Computed values

EuRh2As2 (#139) was studied in DFT (LDA), where its computed electronic band gap equals 0.0 eV.

Experiment gives bulk InGaZnO4 (R-3m) a band gap of 3.27 eV (powder, optical gap). Within DFT (PBE), the (11-20) face of InGaZnO4 (IGZO) (#160) (8.2 Å film) is found to have a computed electronic band gap of 1.6 eV.

Within HSE06@PBE, a 2D form of Sn4SeS7 (#156) (2 layers) is found to have a computed electronic band gap of 2.0 eV.

Within HSE06@PBE, InAlO3 (P63/mmc) is found to have a computed electronic band gap of 4.0 eV.

In the lab, SiO2 (amorphous, fused silica) shows a band gap of 9.0 eV (298 K). Within BLYP+D3(BJ), SiO2 (Cc) is found to have a computed electronic band gap of 6.1 eV.

FeCoB2 (#26) was studied in DFT (PBEsol), where its computed electronic band gap equals 0.0 eV.

Within hybrid DFT (HSE06), the (11-20) face of Zn4S3Se (#156) (5.7 Å film) is found to have a computed electronic band gap of 3.8 eV.

The (110) surface of CoCuAl (F-43m) (5.8 Å film) was studied in WC, where its computed electronic band gap equals 0.0 eV.

Experiment gives bulk Nb2CS2 (MXene) a band gap of 0 eV (a metal, no gap). Within PBE+rVV10L, a 2D form of 1T-Nb2CS2 (3 layers) is found to have a computed electronic band gap of 0.0 eV.

As measured, YSi2 (phase not stated) has a band gap of 0 eV (metallic, no gap). Within DFT (PBEsol), YSi2 (P6/mmm) is found to have a computed electronic band gap of 0.0 eV.

Fe3CoNi2 (#12) was studied in DFT (PBEsol), where its computed electronic band gap equals 0.0 eV.

Within DFT (r2SCAN), Co2AlSi2 (#164) is found to have a computed electronic band gap of 0.0 eV.

In the lab, bulk Ga2O3 (β, C2/m) shows an optical gap of 4.7 eV (single crystal, (100) face, UV transmission). Within WC, the (100) face of beta-gallium oxide (#12) (18.2 Å film) is found to have a computed electronic band gap of 1.8 eV.

Within DFT (PBEsol), TlGaTeSe (#46) is found to have a computed electronic band gap of 0.2 eV.

The (11-20) face of Ba2OS (#166) (8.3 Å film) was studied in HSEsol, where its computed electronic band gap equals 3.1 eV.

In experiments on bulk LaY (phase not stated), the band gap is 0 eV (a metal, no gap). The (11-20) face of LaY (#187) (8.9 Å film) was studied in DFT (PBE), where its computed electronic band gap equals 0.0 eV.